Experimentally, BaMnSb2 (I4/mmm) has a volume of 31.22 Å³/atom (diffraction). When tetragonal BaMnSb2 [I4/mmm, tetragonal] is calculated with PBE (remark: not the ground state), the volume is 30.8 A^3/atom.

Experimentally, unstrained MgS (Fm-3m) has a volume of 17.61 Å³/atom (diffraction). When hexagonal MgS [P63mc, hexagonal] ((11-20) biaxial strain, ε = -2.25%) is calculated with PET-MAD-S 1.6+D3(BJ) (machine-learned potential), the volume is 21.9 A^3/atom.

When monoclinic GeSe4W [P2/m, monoclinic] is calculated with rev-vdW-DF2, the density of states within about 0.2 eV of the Fermi energy is 0.395 states/eV per atom.

We ran PBE+D3(BJ) on orthorhombic Te2W (+2% uniaxial deformation along [010], cell otherwise fixed) and found that its density of states within about 0.4 eV of the Fermi energy is 0.315 states/eV per atom, its strain energy is 5.142 meV per atom and its tension-positive uniaxial stress is 3.260 GPa.

We ran r2SCAN+D3(BJ) on 2H-CuGaO2 [P63/mmc] (+2% biaxial strain in the (0001) plane) (remark: doubtful) and found that its mh* (harmonic average over directions) is 3.353 mₑ.

When rhombohedral ClLuPY [R3m, rhombohedral] is calculated with PBE (remark: doubtful: it includes the strain energy of another functional's geometry), the formation energy per atom is -1.50 eV per atom.

When rhombohedral Ag3AlO3 [R32, rhombohedral] is calculated with SevenNet-0 (machine-learned potential) (remark: without LO-TO splitting), the highest Γ-point phonon frequency is 819 cm^-1.

We ran PBE on trigonal Fe2Ni [P-3m1, trigonal] ((0001) biaxial strain, ε = +2%) and found that its density of states within about 0.2 eV of the Fermi energy is 1.061 states/eV per atom, its average band velocity magnitude at EF is 2.753 10⁵ m/s, its DOS spin polarization near EF is -69.84 %, its largest local magnetic moment (spin contribution) is 2.612 μ_B and its direction-averaged in-plane stress σip (positive for tension) is 5.539 GPa.